Simulation summary

We ran PET-OMat-S (machine-learned potential) on ZrWC2 (space group No. 187) and found that its V/N is 12 Å³ per atom.

We ran PBEsol on Mg3SSeTe (space group No. 156) and found that its V/N is 27 Å³ per atom.

We ran PBE on MnCoPdNi (space group No. 47) (-3% equibiaxial strain in (100)) and found that its V/N is 12 Å³ per atom.

We ran MACE-MPA-0 (machine-learned potential) on magnesium orthotitanate (space group No. 227) (at 10 GPa) and found that its V/N is 10 Å³ per atom.

When TaRu2Co (space group No. 123) is calculated with PBE, the V/N is 14 Å³ per atom.

When AlB3N4 (space group No. 44) is calculated with PBE+D3(BJ), the V/N is 10 Å³ per atom.

When AuInO3 (space group No. 15) is calculated with PET-MAD-S 1.6 (machine-learned potential), the V/N is 13 Å³ per atom.

We ran PBE on face-centered cubic niobium and found that its V/N is 19 Å³ per atom. When Nb (Im-3m) is measured, the volume is 18.07 Å³/atom (diffraction).

When CaCo3Sn4O12 (space group No. 204) is calculated with PBE+U, the V/N is 12 Å³ per atom.

We ran PBE+U on K2Fe2Ge2O7 (space group Cm) and found that its V/N is 13 Å³ per atom.

We ran PBE on TaNbC (space group No. 156) and found that its V/N is 14 Å³ per atom.

We ran SevenNet-l3i5 (machine-learned potential) on In3GaO6 (space group R32) (R32 order with 50% unlike pairs) and found that its V/N is 12 Å³ per atom.

We ran LDA on Ni2MnIn (space group Fm-3m) and found that its V/N is 13 Å³ per atom. Experimentally, Ni2MnIn (Fm-3m) has a volume of 14.01 Å³/atom (diffraction).

We ran revPBE on yttrium niobate (space group No. 115) (at 6 GPa) and found that its V/N is 12 Å³ per atom. In experiments on YNbO4 (C2/c) at ambient pressure, the volume is 12.36 Å³/atom (diffraction).

We ran WC on ordered Ta0.5Nb0.5C (space group No. 123) and found that its V/N is 11 Å³ per atom.

When TiWSi4 (space group F222) (-1.6% biaxial strain in the (001) plane) is calculated with PET-OMAD-S (machine-learned potential), the V/N is 13 Å³ per atom.

We ran PBEsol on Rb4PtPdC4 (space group P-3m1) (+3% biaxial strain in the (0001) plane) and found that its V/N is 27 Å³ per atom.

We ran PBEsol on Ag4Bi (space group No. 68) and found that its V/N is 21 Å³ per atom.

We ran LAK on NbTaCSi (space group No. 160) and found that its V/N is 14 Å³ per atom.

When Rb2TaNbO6 (space group No. 25) (at 20 GPa) is calculated with CHGNet 0.3.0 (machine-learned potential), the V/N is 12 Å³ per atom.

When K2TaNbO6 (space group No. 225) is calculated with PBE, the V/N is 13 Å³ per atom.

When ordered Zr0.375Ti0.625Si (space group No. 25) (at 4 GPa) is calculated with r2SCAN, the V/N is 16 Å³ per atom.

When Pt3Ni3Pb2 (space group No. 115) is calculated with RPBE, the V/N is 16 Å³ per atom.

When ordered Si1.5Ge0.5C (space group No. 9) (-2.4% equibiaxial strain in (001)) is calculated with PBEsol, the V/N is 13 Å³ per atom.

We ran EAM (force field) on Mg3Au (space group No. 194) (+0.8% equibiaxial strain in (0001)) and found that its V/N is 23 Å³ per atom. In experiments on unstrained Mg3Au (P63/mmc), the volume is 19.72 Å³/atom (diffraction).

We ran PET-OMat-S+D3(BJ) (machine-learned potential) on Ga3AsSb2 (space group No. 119) (+1.5% equibiaxial strain in (001)) and found that its V/N is 27 Å³ per atom.

We ran SevenNet-0 (machine-learned potential) on CoNiCu (space group No. 107) and found that its V/N is 11 Å³ per atom.

When Zn2ZrTiO6 (space group No. 12) is calculated with rigid-ion Morse (force field), the V/N is 12 Å³ per atom.

When Mo3Ag (space group No. 223) is calculated with EAM (force field), the V/N is 17 Å³ per atom.

We ran PET-OMat-S (machine-learned potential) on ordered Mg7Al0.5Ga0.5 (space group No. 38) and found that its V/N is 22 Å³ per atom.

When Ir4ZrGa3 (space group Im-3m) is calculated with PBE, the V/N is 15 Å³ per atom.

When MgCdZn2O4 (space group No. 6) is calculated with WC, the V/N is 13 Å³ per atom.